* hexagonal GaPtCa [P-6m2, #187], neutral antisite Pt on the Ga sublattice, 36-atom host supercell: GGA-PBEsol density of states N(E) averaged over approximately E_F ± 0.4 eV 0.525 states/eV per atom
* orthorhombic HgGeSe(100) surface [Pmn2_1, #31], 9.7 Å thick: HISS computed smallest valence-to-conduction band gap at the same k-point 1.189 eV
* tetragonal In5AgTe8 [P-42m, #111]: GGA-PBEsol computed largest gap near E_F 0.289 eV, computed energy gap between occupied and unoccupied states 0.289 eV [measured: band gap 1.11 eV (optical)]
* cubic silver tetracyanoborate (AgBC4N4) [P-43m, #215], Cl incorporated on the Ag sublattice, substituted fraction x = 1/4: optB88-vdW (remark: doubtful: it includes the strain energy of another functional's geometry) energy of substitution 2.0 eV
* hexagonal CoZr3Hf3Sb2 [P-62m, #189]: BLYP density of states N(E) averaged over approximately E_F ± 0.4 eV 0.858 states/eV per atom
* trigonal WLi2F6 [P-31m, #162], neutral F-site vacancy, 27-atom host supercell: r²SCAN average outward movement of the atoms coordinating the defect site 0.124 angstrom, largest host-atom relaxation distance 0.520 angstrom
* MgMnSe2O8 [I-4m2], neutral Mg-on-Se antisite (site 2 of 2), 36-atom cell: HSE06 computed energy gap between occupied and unoccupied states 1.964 eV, net spin magnetic moment per cell 11 μ_B, maximum atom-resolved spin moment 4.615 μ_B
* hexagonal Cu2MgSr [P6_3/mmc, #194], neutral antisite Cu on the Mg sublattice, 32-atom simulation cell, with respect to the elemental phases: GGA-PBEsol defect formation energy 0.2 eV
* rhombohedral V2Ti2C3N(11-20) surface [R-3m, #166], 7.4 Å thick: r²SCAN workfunction 3.8 eV
* AlNbO4 [P2]: GGA-PBEsol computed largest gap near E_F 3.225 eV, computed energy gap between occupied and unoccupied states 3.225 eV
* Ti2MoPd [Fm-3m], neutral Ti vacancy, 32-atom cell: GGA-PBEsol density of states N(E) averaged over approximately E_F ± 0.4 eV 0.676 states/eV per atom
* AlIr4, film with its surfaces parallel to the (100) planes, approximately 9 Å thick, {310} in cubic notation, with copper replacing the outermost iridium: HSE12s density of states N(E) averaged over approximately E_F ± 0.2 eV 0.545 states/eV per atom
* tetragonal AlPd2LaMg(100) surface [P4/nmm, #129], 6.4 Å thick: r2SCAN+rVV10 density of states N(E) averaged over approximately E_F ± 0.2 eV 0.653 states/eV per atom
* tetragonal Zn2Pd9Mg [P4/mmm, #123], Hg incorporated on the Zn sublattice, substituted fraction x = 1/8: HSE12 density of states N(E) averaged over approximately E_F ± 0.4 eV 0.564 states/eV per atom
* FePt2, (10-10) film, about 13 Å thick: HSE06 net magnetic moment μ 1.4 μB per atom
* tetragonal NiPd3(100) surface [I4/mmm, #139], 5.7 Å thick: HSE03 (remark: doubtful: it includes the strain energy of another functional's geometry) γ_surf 1.3 J m⁻²